Computed values

[r2SCAN meta-GGA] AlMo4S8 [F-43m]: shear modulus = 55 GPa, Young's modulus = 138 GPa
[r2SCAN+rVV10] tetragonal YNiB4 (yttrium nickel boride) [I4/mmm]: shear modulus = 150 GPa, Young's modulus = 360 GPa
[r2SCAN meta-GGA] triclinic ScTi9N9 (scandium titanium nitride) [P-1]: bulk modulus = 259 GPa
[r2SCAN meta-GGA] fluorite-type MgF2: volume = 9.9 Å³ per atom; vs measured: MgF2 (P42/mnm): volume 10.88 Å³/atom (diffraction)
[r2SCAN meta-GGA] tetragonal TlDyTe4 (thallium dysprosium telluride) [P4/nbm] (remark: 4f moments left out): magnetic moment = 0.00 μB per atom
[r2SCAN meta-GGA] monoclinic Y5ZrN4 (yttrium zirconium nitride) [C2/m]: bulk modulus = 117 GPa
[r2SCAN meta-GGA] tetragonal Y-Al compound YAl2(114) surface [I4_1/amd]: work function = 3.95 eV
[r2SCAN meta-GGA] Sr3Ga2N4 [C2/c]: magnetic moment = 0.00 μB per atom
[r2SCAN meta-GGA] Zr3InN [Cmcm], neutral N vacancy, N-rich: formation energy = 4.91 eV
[r2SCAN meta-GGA] TiPdCu2 [Pmmn], (100) surface, slab: large: adsorption energy of H by r2SCAN = -0.83 eV, adsorption energy of N by r2SCAN = -1.29 eV, adsorption energy of H less that of N by r2SCAN = 0.46 eV
[r2SCAN meta-GGA] orthorhombic CsBe4(BO3)3(001) surface [Pnma]: surface energy = 0.82 J/m²
[DFT (PBEsol)] orthorhombic NiPdSi2 (nickel palladium silicide) [Pmc2_1]: formation energy = -0.60 eV per atom
[r2SCAN meta-GGA] orthorhombic Sm-Cu-Sn compound Sm3Cu6Sn5(010) surface [Immm]: surface energy = 1.00 J/m²
[the study of doping limits (r2SCAN+rVV10, against HSE06's band edges)] ScInTe3 [R3m]: p-type doping limit above the valence-band top = -0.25 eV, n-type doping limit below the conduction-band bottom = 0.13 eV, lower doping limit = -0.25 eV
[r2SCAN meta-GGA] ErAu2 [I4/mmm]: density = 15.36 g/cm³, energy above competing phases = -78 meV/atom, states at Fermi level = 0.32 per eV per atom
[r2SCAN meta-GGA] orthorhombic SrHgSiSe4 [Ama2]: shear modulus = 18 GPa, Young's modulus = 46 GPa
[r2SCAN meta-GGA] orthorhombic Sc-Co-Ga compound ScCoGa4 [Cmcm]: density = 6.76 g/cm³, energy above competing phases = 56 meV/atom, cohesive energy = 3.76 eV/atom, states at Fermi level = 0.33 per eV per atom
[r2SCAN meta-GGA] Cu3Au-type MnZn3: mean energy of a set of vacancies = 0.86 eV
[r2SCAN meta-GGA] orthorhombic Mo12NiSi3 (molybdenum nickel silicide) [Pmmm], (212) surface plane (remark: on (212), N next to Mo and Ni, H to Ni): barrier to splitting adsorbed NH3 in r2SCAN = 0.75 eV, transition-state energy for splitting NH3 in r2SCAN = -0.637 eV
[r2SCAN meta-GGA] antiperovskite Ti3InC [Pm-3m]: formation energy = -0.65 eV per atom
[r2SCAN meta-GGA] tetragonal MgCdGe2P4 [I-4]: shear modulus = 37 GPa, Young's modulus = 95 GPa
[r2SCAN+U] monoclinic La3WO7 (lanthanum tungsten oxide) [P2_1/m]: magnetic moment = 0.00 μB per atom
[r2SCAN with independent particles and HSE06's gap, at long wavelengths] Sr24Hf6O35Te [P1], gap: HSE06, wavelength: 589, thickness: 500: long-wave refractive index by independent particles = 1.93, long-wave birefringence by independent particles = 0.042
[the study of a defect (r2SCAN+rVV10, along one configuration coordinate)] alpha-HgS, Sb atom occupying a S lattice site (Sb_S): width of the defect's emission band at half its height, at 300 K = 0.33 eV, defect's Huang-Rhys factor = 21.9
[the study of doping limits (r2SCAN, against HSE06's band edges)] LuAlO3 perovskite: p-type doping limit above the valence-band top = 0.77 eV, n-type doping limit below the conduction-band bottom = 2.09 eV
[PET-MAD, by heating in classical dynamics] hexagonal CsK4CuAs2 (cesium potassium copper arsenide) [P6_3/mmc], temperature: 1200: temperature of its mean structure's first change of symmetry in dynamics under a universal potential = 1088 K
[HSE06 hybrid DFT] KGaSb4 [Pnma]: theoretical band gap = 0.76 eV
[r2SCAN meta-GGA] monoclinic Cd2Si2Sb3P [C2]: volume = 27.8 Å³ per atom
[HSE06 hybrid DFT] orthorhombic InSbO4 [Cmmm]: theoretical band gap = 2.52 eV
[revTPSS] tetragonal Mg2Pt6B (magnesium platinum boride) [P4/mmm]: magnetic moment = 0.00 μB per atom
[r2SCAN+rVV10] hexagonal Y-Ru compound YRu2(11-22) surface [P6_3/mmc]: surface energy = 2.34 J/m²
[HSE06+D3] rhombohedral BaGa2I6 (barium gallium iodide) [R3]: theoretical least direct gap = 3.51 eV, theoretical band gap with spin-orbit coupling = 3.31 eV, density = 4.65 g/cm³, energy above competing phases = 22 meV/atom